Relaxed structures from a DFT study of B on Zr's site in ZrO2 (P21/c); B relaxed off the site, like an interstitial beside a vacancy

They can include metastable forms, forms that only their symmetry keeps from distorting, and reference structures, such as a clean host or a free molecule. Many lattices were held, and may come from another functional.

A supercell with the defect (1 B, 48 O and 23 Zr atoms, charge -1), relaxed in HSE06:
72
Lattice="6.0068 -5.2037 -5.2576 6.0068 5.2037 -5.2576 9.4308 0 5.2269" pbc="T T T"
O 11.177 1.442 -7.832
O 11.676 -1.444 -7.702
O 13.786 0.985 -7.379
O 8.463 0.845 -7.034
Zr 10.256 -0.206 -6.816
Zr 15.46 -0.227 -6.716
Zr 7.299 2.439 -6.35
Zr 7.304 -2.861 -6.342
O 14.193 -1.666 -6.102
O 9.07 3.477 -6.061
O 9.028 -1.739 -5.991
O 16.077 1.269 -5.402
O 10.892 1.296 -5.3
O 6.15 3.842 -5.282
O 6.267 -1.285 -5.122
O 16.513 -1.263 -5.12
O 11.403 -1.234 -5.132
O 13.32 1.599 -4.634
O 8.136 -3.6 -4.398
O 8.069 1.812 -4.398
Zr 14.96 -2.397 -4.163
Zr 9.874 -2.318 -4.175
Zr 9.797 2.833 -4.185
Zr 14.952 2.832 -4.204
Zr 4.736 -2.473 -4.131
Zr 6.902 0.22 -3.748
Zr 12.065 0.249 -3.733
Zr 17.205 0.237 -3.708
O 8.688 4.61 -3.519
B 8.089 -4.563 -3.438
O 8.645 -0.87 -3.441
O 13.761 -0.915 -3.431
O 18.863 -0.898 -3.419
O 10.506 -3.827 -2.765
O 5.348 1.292 -2.772
O 15.606 1.354 -2.783
O 10.496 1.364 -2.749
O 16.076 -1.368 -2.51
O 5.867 -1.309 -2.525
O 10.972 -1.302 -2.524
O 10.891 3.883 -2.512
O 12.817 -4.287 -1.881
O 12.87 0.967 -1.906
O 2.537 0.885 -1.837
O 7.685 0.91 -1.85
Zr 4.246 -0.219 -1.558
Zr 9.378 -0.204 -1.544
Zr 14.543 -0.23 -1.534
Zr 6.422 -2.819 -1.148
Zr 11.658 -2.8 -1.116
Zr 6.458 2.388 -1.15
Zr 11.647 2.387 -1.095
O 8.176 -1.697 -0.828
O 13.3 -1.642 -0.792
O 13.224 3.607 -0.769
O 15.097 -3.817 -0.283
O 15.215 1.226 -0.144
O 4.92 1.277 -0.134
O 10.066 1.272 -0.144
O 5.393 -1.272 0.097
O 10.507 -1.263 0.084
O 12.428 1.69 0.746
O 12.382 -3.496 0.777
O 7.257 1.7 0.767
Zr 14.148 2.892 1.074
Zr 6.058 0.239 1.514
Zr 11.239 0.205 1.49
O 7.714 -0.953 1.837
O 12.931 -0.922 1.815
O 9.657 1.318 2.444
O 10.105 -1.324 2.671
Zr 8.555 -0.214 3.739
